Computed values

revPBE gives yttrium niobate (space group P-4m2, #115) a mean atomic volume of 12.1 Å³ per atom. Measurements on YNbO4 (C2/c) find a volume of 12.22 Å³/atom (diffraction).
DFT (PBEsol) predicts that ordered GaSe0.25S0.75 (space group Pm, #6) has a mean atomic volume of 22.8 Å³ per atom.
r2SCAN meta-GGA gives cubic barium zirconate a mean atomic volume of 14.9 Å³ per atom. In experiments on it, the volume is 14.73 Å³/atom (diffraction).
DFT (PBE) gives HfTaNb2C4 (space group Cmmm) a mean atomic volume of 11.5 Å³ per atom.
rev-vdW-DF2 gives In2Al4N5Sb (space group P3m1) a mean atomic volume of 14.6 Å³ per atom.
PET-OMAD-S (machine-learned potential) predicts that titanium oxyfluoride (space group P4/mmm, #123) (at 4.5 gigapascals) has a mean atomic volume of 13.5 Å³ per atom.
DFT (PBEsol) gives the Y-Bi compound YBi2 (space group Cmcm, #63) a mean atomic volume of 28.5 Å³ per atom.
MACE-MPA-0 (machine-learned potential) predicts that Ag3Zn3Sn2 (space group Pm) (-0.5% biaxial strain in the (010) plane) has a mean atomic volume of 19.6 Å³ per atom.
DFT (PBEsol) predicts that RuCo2NiSi8 (space group R3m) (-4.5% uniaxial strain along [11-20]) has a mean atomic volume of 13.0 Å³ per atom.
Buckingham (force field) gives rutile titanium dioxide (space group P42/mnm, #136) (at 3 gigapascals) a mean atomic volume of 10.0 Å³ per atom. Measurements on TiO2 (P42/mnm) at ambient pressure find a volume of 10.39 Å³/atom (300 K, diffraction).
GFN1-xTB (tight binding) gives niobium titanium oxide (NbTi3O8) (space group P2/m, #10) (+2% isotropic strain within the (010) plane) a mean atomic volume of 9.8 Å³ per atom.
PET-OMAD-S (machine-learned potential) gives ZrNbRu2Si2 (space group Pm) (at 2 GPa) a mean atomic volume of 14.9 Å³ per atom.
PET-OMat-S (machine-learned potential) predicts that tetragonal perovskite PTO (-1% isotropic strain within the (001) plane) (remark: doubtful: it relaxed to a cell whose proportions differ from the given one's by over 8%) has a mean atomic volume of 14.0 Å³ per atom. Experimentally, unstrained PbTiO3 (P4mm) has a volume of 12.68 Å³/atom (298 K, diffraction).
r2SCAN+rVV10 predicts that the Th-Co compound ThCo2 (space group P6/mmm, #191) has a mean atomic volume of 17.4 Å³ per atom.
MACE-MPA-0 (machine-learned potential) predicts that alpha-trimanganese tetraoxide (under uniaxial strain of -0.75% in the [001] direction) (remark: not the ground state) has a mean atomic volume of 12.0 Å³ per atom. Measurements on unstrained Mn3O4 (I41/amd) find a volume of 11.16 Å³/atom (diffraction).
GFN1-xTB (tight binding) gives InAl4P2As3 (space group R3m, #160) (under uniaxial strain of -1% in the [0001] direction) a mean atomic volume of 22.3 Å³ per atom.